Compound  Space group  System  experimental value  Functional  Volume [Å³/atom]
ZrScPb2  Pmmm  -  -  PET-OMat-S (machine-learned potential)  24.4
Y$_{2}$TaNbO$_{8}$  C2, no. 5  -3% uniaxial strain along [010]  -  PW91  12.3
CuPO$_{2}$H$_{2}$  C2/m, no. 12  -  -  MACE-MPA-0+D3(BJ) (machine-learned potential)  11.7
spinel ZnIn$_{2}$O$_{4}$  -  -  -  WC  12.9
Hf₂SrBaO₆  P4/mmm  uniaxial [010] strain of -2%  -  DFT (PBE)  14.4
Hf₂TiMoO₈  P2, no. 3  -  -  CHGNet 0.3.0 (machine-learned potential)  13.4
Ge$_{5}$Si$_{7}$  P3m1, no. 156  -  -  DFT (PBEsol)  21.2
Ta$_{2}$NbWC$_{3}$  R3m, no. 160  at 10 GPa  -  DFT (PBE)  11.8
Ni3Fe  R-3m  -  Ni3Fe (Pm-3m): volume = 11.14 Å³/atom (diffraction)  MACE-MPA-0 (machine-learned potential)  11.2
B2 CoSi  -  -  -  DFT (PBE)  10.9
Hf$_{3}$Ge$_{3}$N$_{8}$  R$\bar{3}$m, no. 166  -  -  DFT (PBE)  12.0
Ru2Ga3  P63/mmc  -  -  DFT (PBE)  16.0
AgHgAsS3  Cc  -  volume = 21.86 Å³/atom (diffraction)  SevenNet-0 (machine-learned potential)  24.0
Zn2AgBiO4  Pmc21  +3% biaxial strain in the (001) plane  -  DFT (PBEsol)  14.0
Ag$_{2}$PdSn  P4/nmm, no. 129  -  -  PET-OMat-S (machine-learned potential)  18.4
SnSi$_{3}$  R3m, no. 160  -  -  MACE-MPA-0 (machine-learned potential)  24.0
Ti2CoNiSi2  P21/m  -  -  DFT (PBE)  13.1
TaMoS$_{4}$  Cm, no. 8  -  -  PBE+D3(BJ)  17.8
alpha-WO$_{3}$  P4/nmm, no. 129  -  volume = 13.83 Å³/atom (diffraction)  DFT (PBEsol)  13.9
MoSeTe  P6$_{3}$mc, no. 186  at 4 GPa  -  rev-vdW-DF2  21.2
TaW  Cmm2, no. 35  -  -  DFT (PBEsol)  16.6
C15 ScIr$_{2}$  -  -  volume = 16.53 Å³/atom (diffraction)  DFT (PBEsol)  16.3
RuNiAl$_{2}$  P4/mmm, no. 123  -0.8% uniaxial strain along [001]  -  PET-OMat-S (machine-learned potential)  12.8
LaRh3Si2  P6/mmm  -  -  vdW-DF  17.6
Ti$_{3}$Sn$_{3}$S$_{2}$O$_{2}$  C2, no. 5  -  -  DFT (PBE)  18.3
Mg$_{2}$SiO$_{4}$  I4/mmm, no. 139  at 5 GPa  Mg2SiO4 (Pnma) at ambient pressure: volume = 10.37 Å³/atom (diffraction)  PET-OMAD-S (machine-learned potential)  8.9
Sb7Br3  C2/m  at 3 GPa  -  PET-OMat-S (machine-learned potential)  28.5
Cu$_{2}$CoPtAl$_{4}$  Cmmm, no. 65  +2% biaxial strain in the (100) plane  -  DFT (PBEsol)  13.0
h-ScN  -  -  ScN (Fm-3m): volume = 11.46 Å³/atom (diffraction)  PET-OMat-S (machine-learned potential)  13.6
InGaS$_{3}$  C2/m, no. 12  +0.5% biaxial strain in the (001) plane  -  DFT (r2SCAN)  22.0
orthorhombic ZnGeN2  Pna21  +0.5% biaxial strain in the (001) plane  unstrained ZnGeN2 (Pna21): volume = 11.40 Å³/atom (diffraction)  DFT (PBE)  11.9
ScGaAlN$_{3}$  I4mm, no. 107  -3% uniaxial strain along [110]  -  DFT (PBE)  9.9